First-principles data

- trigonal ordered W0.5Mo0.5C (10-10) surface (space group #164), t_film = 10.1 Å: DFT (PBE) work function 4.57 eV
- CaLi2, (10-10) film, about 11 Å thick, with Y for the outermost Ca: DFT (PBEsol) work function 3.10 eV
- Bi2Se3, Cl substituting for Se (6-fold site) in a sheet, under +1% of biaxial strain in its plane, 8.33% Cl: DFT (PBEsol) (remark: doubtful: the moment doesn't fit the electron count, so bands are partly filled on this k-mesh) theoretical widest gap near the Fermi level 0.585 eV, theoretical gap between filled and empty levels 0.000 eV
- trigonal Ta2NbC3 (10-10) surface (space group #164), t_film = 8.2 Å: PET-MAD-S 1.6 (machine-learned potential) surface energy 3.61 J/m²
- In5Bi (space group R-3m): DFT (PBE) lattice constant a 5.199 Å, lattice constant c 25.43 Å
- triclinic Nb3WSe4S4 (space group #1): vdW-DF-C09 (remark: doubtful) density of states within about 0.4 eV of the Fermi level 0.560 states/eV per atom
- CaBi2 (space group Cmcm), (001) surface, 11.3 Å film: MACE-MPA-0 (machine-learned potential) surface energy 0.45 J/m²
- orthorhombic TiGeSi (010) surface (space group #43), t_film = 8.6 Å: rev-vdW-DF2 (remark: doubtful: it includes the strain energy of another functional's geometry) surface energy 1.91 J/m²
- monoclinic Y2Hf2O7 (010) surface (space group #12), t_film = 4.7 Å: DFT (r2SCAN) electron affinity 1.56 eV
- WS2, V substituting for W in a sheet, 25% V: DFT (LDA) work function 5.95 eV
- monoclinic ZrCl4 (space group #13): PBE+D3(BJ) theoretical band gap 3.56 eV
- trigonal Ti3CN2 (space group #164), neutral C vacancy (VC), 24 atoms per supercell: LAK density of states within about 0.4 eV of the Fermi level 0.376 states/eV per atom
- Sb4SSeTe4 (space group P1), neutral Se interstitial, 30-atom cell, from the pure elements: PBE+D3(BJ) formation energy 1.16 eV
- monoclinic RbAgHfTe3 (010) surface (space group #11), t_film = 12.5 Å: DFT (PBE) ionization energy 4.60 eV
- tetragonal LaC2 (110) surface (space group #139), t_film = 11.0 Å: DFT (PBEsol) density of states within about 0.2 eV of the Fermi level 0.356 states/eV per atom
- hexagonal ZrNiAl (10-10) surface (space group #189), t_film = 17.9 Å: DFT (PBE) work function 3.69 eV
- monoclinic Mo3Se5Te (space group #8), two-dimensional crystal, 1 monolayer: r²SCAN+D3(BJ) (remark: doubtful) ionization energy 5.25 eV
- CrB-type ZrSi (110) surface, t_film = 10.5 Å: PET-MAD-S 1.6 (machine-learned potential) surface energy 2.53 J/m²
- HgZnSe2 (space group R3m): hybrid DFT (HSE06) theoretical smallest direct gap 0.736 eV
- ilmenite-type MgSnO3 (0001) surface, t_film = 13.9 Å: SevenNet-l3i5 (machine-learned potential) surface energy 0.84 J/m²
- trigonal NbW2MoS8 (space group #156): PBE+D3(BJ) (remark: doubtful) density of states within about 0.4 eV of the Fermi level 0.189 states/eV per atom
- rhombohedral CuAlTe2 (11-20) surface (space group #166), t_film = 4.0 Å: DFT (PBEsol) mean distance to the nearest neighbour 2.465 Å, distance between the film's outermost nuclei 3.306 Å, shortest distance between two atoms 2.406 Å
- α-PbO, two-dimensional crystal, N = 3 layers: PW91 electron affinity 2.49 eV
- monoclinic ordered Ge1.5Si1.5N4 (space group #5), Bi incorporated on the Si sublattice (BiSi) (site 2 of 2), 1 in every 6 substituted: DFT (PBEsol) (remark: doubtful: the moment doesn't fit the electron count, so bands are partly filled on this k-mesh) net spin moment of the cell 0.778 μB, largest spin moment on one atom 0.131 μB
- YNiC2 (space group Amm2), (010) surface, 9.0 Å film: DFT (r2SCAN) mean distance to the nearest neighbour 1.794 Å, distance between the film's outermost nuclei 7.830 Å, shortest distance between two atoms 1.332 Å
- monoclinic GeP (space group #12), two-dimensional crystal, 1 monolayer: HSE06@PBE theoretical smallest direct gap 2.475 eV; vs observed: bulk GeP (C2/m): band gap = 0.9 eV
- monoclinic Mo3ReS8 (space group #6): PBE+D3(BJ) lattice constant a 6.259 Å, lattice constant b 3.134 Å, lattice constant c 10.86 Å, density 5.948 g/cm³, mean distance to the nearest neighbour 2.393 Å, β of the conventional cell 106.7 °
- hexagonal ordered In0.5Ga0.5Te (space group #187), neutral In vacancy (VIn), relative to the pure elements, supercell of 32 atoms: MACE-MPA-0+D3(BJ) (machine-learned potential) formation energy 1.61 eV
- tetragonal SrZnNF (space group #129): DFT (PBE) (remark: doubtful: it includes the strain energy of another functional's geometry) formation energy -1.51 eV per atom
- monoclinic Hf2CN (space group #10): DFT (LDA) density of states within about 0.4 eV of the Fermi level 0.227 states/eV per atom
- L12 PdAu3 (space group Pm-3m): DFT (PBE) energy of mixing from Au and Pd in the Fm-3m structure -72.57 meV/atom
- ilmenite-type ZnTiO3 (10-11) surface (space group #148), t_film = 8.4 Å: rigid-ion Morse (force field) surface energy 1.67 J/m²